{"formula": "fcc Li", "xc": "PBE", "mean density of states in a window of roughly ±0.2 eV centred on EF [states/eV per atom]": 0.496, "mean magnitude of the group velocity on the Fermi surface [10⁵ m/s]": 7.975, "VRH shear modulus G [GPa]": 5.64, "E_Hill [GPa]": 14.90, "second-order elastic constant C11 [GPa]": 16.40, "second-order elastic constant C12 [GPa]": 12.71, "experiment": "Li (bcc, Im-3m): Young's modulus = 11 GPa (298 K); Li (phase not stated): shear modulus = 4.2 GPa (83 K, low reliability)"}
{"formula": "TiMo", "sg": "Pm3̄m", "xc": "revPBE", "mean density of states in a window of roughly ±0.2 eV centred on EF [states/eV per atom]": 1.821, "mean magnitude of the group velocity on the Fermi surface [10⁵ m/s]": 4.009, "Drude ħω_p (rms average over x, y and z) [eV]": 8.205, "direction-averaged ρλ [10⁻¹⁶ Ω m²]": 3.738}
{"formula": "A15 V₃Co", "xc": "revPBE", "remark": "doubtful", "mean density of states in a window of roughly ±0.2 eV centred on EF [states/eV per atom]": 0.755}
{"formula": "CaCu5", "sg": "P6/mmm", "case": "on the lattice of SrCu5", "xc": "r²SCAN", "mean density of states in a window of roughly ±0.2 eV centred on EF [states/eV per atom]": 0.381}
{"formula": "Hf₂TiCN₂", "sg": "P3̄m1", "xc": "r²SCAN", "mean density of states in a window of roughly ±0.2 eV centred on EF [states/eV per atom]": 0.334, "VRH shear modulus G [GPa]": 188.8, "E_Hill [GPa]": 458.2, "second-order elastic constant C11 [GPa]": 513.8, "second-order elastic constant C12 [GPa]": 137.8, "second-order elastic constant C13 [GPa]": 149.2}
{"formula": "LaGa6", "sg": "Pm-3m", "xc": "PBE", "remark": "doubtful: the average over energy may be far from the value at the Fermi level itself, and can even change the other way", "mean density of states in a window of roughly ±0.2 eV centred on EF [states/eV per atom]": 0.834}
{"formula": "Zr2Mo2CN", "sg": "I-4m2", "case": "on the lattice of Ti2Mo2CN", "xc": "r²SCAN", "mean density of states in a window of roughly ±0.2 eV centred on EF [states/eV per atom]": 0.606, "Drude ħω_p (rms average over x, y and z) [eV]": 3.520, "in-plane Drude plasma frequency [eV]": 3.841, "Drude plasma energy ħω_p along the c axis [eV]": 2.768, "direction-averaged ρλ [10⁻¹⁶ Ω m²]": 13.69, "ρ0λ within the basal plane [10⁻¹⁶ Ω m²]": 12.08}
{"formula": "Pt", "xc": "PBEsol", "mean density of states in a window of roughly ±0.2 eV centred on EF [states/eV per atom]": 1.784, "mean magnitude of the group velocity on the Fermi surface [10⁵ m/s]": 4.312, "VRH shear modulus G [GPa]": 67.05, "E_Hill [GPa]": 186.7, "second-order elastic constant C11 [GPa]": 358.5, "second-order elastic constant C12 [GPa]": 253.3, "experiment": "shear modulus = 61 GPa (fcc), Young's modulus = 167 GPa (293 K), C11 = 347 GPa (cubic, single crystal, 298 K), C12 = 251 GPa (fcc)"}
{"formula": "D022 TiAl₃", "sg": "I4/mmm", "xc": "PBEsol", "mean density of states in a window of roughly ±0.2 eV centred on EF [states/eV per atom]": 0.437, "mean magnitude of the group velocity on the Fermi surface [10⁵ m/s]": 4.590, "VRH shear modulus G [GPa]": 92.14, "E_Hill [GPa]": 216.7, "second-order elastic constant C11 [GPa]": 201.6, "second-order elastic constant C12 [GPa]": 89.09, "experiment": "shear modulus = 93 GPa (tI8, polycrystal, average of single-crystal constants), Young's modulus = 215 GPa, C11 = 217.7 GPa (tetragonal, single crystal), C12 = 57.7 GPa (tetragonal, single crystal)"}
{"formula": "β1-NiZn", "sg": "P4/mmm", "xc": "MS2", "mean density of states in a window of roughly ±0.2 eV centred on EF [states/eV per atom]": 0.312, "mean magnitude of the group velocity on the Fermi surface [10⁵ m/s]": 6.989}
{"formula": "LaInGe", "sg": "P6₃/mmc", "xc": "r²SCAN", "mean density of states in a window of roughly ±0.2 eV centred on EF [states/eV per atom]": 0.311}
{"formula": "CsCl-type CaTl", "sg": "Pm3̄m", "xc": "WC", "mean density of states in a window of roughly ±0.2 eV centred on EF [states/eV per atom]": 0.474, "mean magnitude of the group velocity on the Fermi surface [10⁵ m/s]": 9.309}
{"formula": "Ta₂AgAl₅", "sg": "P4/mmm", "case": "on the lattice of Ta2CuAl5", "xc": "PBEsol", "mean density of states in a window of roughly ±0.2 eV centred on EF [states/eV per atom]": 0.528}
{"formula": "AuCu3-type YIn3", "sg": "Pm-3m", "xc": "PW91", "mean density of states in a window of roughly ±0.2 eV centred on EF [states/eV per atom]": 0.441, "mean magnitude of the group velocity on the Fermi surface [10⁵ m/s]": 7.259}
{"formula": "AuCu3-type ScPd₃", "xc": "LDA", "mean density of states in a window of roughly ±0.2 eV centred on EF [states/eV per atom]": 0.709, "mean magnitude of the group velocity on the Fermi surface [10⁵ m/s]": 3.599, "VRH shear modulus G [GPa]": 76.98, "E_Hill [GPa]": 203.1, "second-order elastic constant C11 [GPa]": 252.3, "second-order elastic constant C12 [GPa]": 154.0}
{"formula": "TiNbC₂", "sg": "R3̄m", "case": "on the lattice of TiCrC2", "xc": "PBEsol", "mean density of states in a window of roughly ±0.2 eV centred on EF [states/eV per atom]": 0.273, "mean magnitude of the group velocity on the Fermi surface [10⁵ m/s]": 6.814}
{"formula": "beta-Sn", "sg": "I4₁/amd", "case": "at 4 GPa", "xc": "PBE", "mean density of states in a window of roughly ±0.2 eV centred on EF [states/eV per atom]": 0.458, "mean magnitude of the group velocity on the Fermi surface [10⁵ m/s]": 13.06, "Drude ħω_p (rms average over x, y and z) [eV]": 9.278, "in-plane Drude plasma frequency [eV]": 9.543, "Drude plasma energy ħω_p along the c axis [eV]": 8.726, "direction-averaged ρλ [10⁻¹⁶ Ω m²]": 8.149}
{"formula": "beta-brass (CuZn)", "case": "-1% biaxial strain in the (111) plane", "xc": "LDA", "mean density of states in a window of roughly ±0.2 eV centred on EF [states/eV per atom]": 0.241, "mean magnitude of the group velocity on the Fermi surface [10⁵ m/s]": 13.52, "Drude ħω_p (rms average over x, y and z) [eV]": 9.842, "in-plane Drude plasma frequency [eV]": 9.854, "Drude plasma energy ħω_p along the c axis [eV]": 9.818, "direction-averaged ρλ [10⁻¹⁶ Ω m²]": 6.970}
{"formula": "Pt₂In₃", "sg": "P3̄m1", "xc": "r²SCAN", "mean density of states in a window of roughly ±0.2 eV centred on EF [states/eV per atom]": 0.215, "Drude ħω_p (rms average over x, y and z) [eV]": 5.394, "in-plane Drude plasma frequency [eV]": 5.897, "Drude plasma energy ħω_p along the c axis [eV]": 4.209, "direction-averaged ρλ [10⁻¹⁶ Ω m²]": 18.56, "ρ0λ within the basal plane [10⁻¹⁶ Ω m²]": 15.76}
{"formula": "bcc Ca", "xc": "r²SCAN", "mean density of states in a window of roughly ±0.2 eV centred on EF [states/eV per atom]": 1.447, "mean magnitude of the group velocity on the Fermi surface [10⁵ m/s]": 4.281, "Drude ħω_p (rms average over x, y and z) [eV]": 4.848, "direction-averaged ρλ [10⁻¹⁶ Ω m²]": 10.98, "energy relative to the face-centred cubic (fcc) structure [meV atom⁻¹]": 16.30}
{"formula": "delta′-NbN", "sg": "P6₃/mmc", "xc": "PBEsol", "mean density of states in a window of roughly ±0.2 eV centred on EF [states/eV per atom]": 0.202, "mean magnitude of the group velocity on the Fermi surface [10⁵ m/s]": 4.733, "Drude ħω_p (rms average over x, y and z) [eV]": 3.477, "in-plane Drude plasma frequency [eV]": 3.240, "Drude plasma energy ħω_p along the c axis [eV]": 3.909, "direction-averaged ρλ [10⁻¹⁶ Ω m²]": 20.70, "experiment": "NbN (Fm-3m): plasma energy = 10.6 eV (film, ellipsometry), plasma energy = 9.15 eV (film, Drude-Lorentz fit to a published dielectric function)"}
{"formula": "HfRuPdSi2", "sg": "I-4m2", "case": "on the lattice of HfRuNiSi2", "xc": "PBE", "mean density of states in a window of roughly ±0.2 eV centred on EF [states/eV per atom]": 0.371}
{"formula": "AuTa", "sg": "P4/mmm", "case": "on the lattice of AuCu", "xc": "PBE", "mean density of states in a window of roughly ±0.2 eV centred on EF [states/eV per atom]": 0.628, "mean magnitude of the group velocity on the Fermi surface [10⁵ m/s]": 6.442}
{"formula": "hexagonal close-packed Mg", "case": "+0.5% biaxial strain in the (0001) plane", "xc": "PBE+D3", "mean density of states in a window of roughly ±0.2 eV centred on EF [states/eV per atom]": 0.422, "Drude ħω_p (rms average over x, y and z) [eV]": 7.674, "in-plane Drude plasma frequency [eV]": 7.511, "Drude plasma energy ħω_p along the c axis [eV]": 7.989, "direction-averaged ρλ [10⁻¹⁶ Ω m²]": 9.704, "ρ0λ within the basal plane [10⁻¹⁶ Ω m²]": 10.02}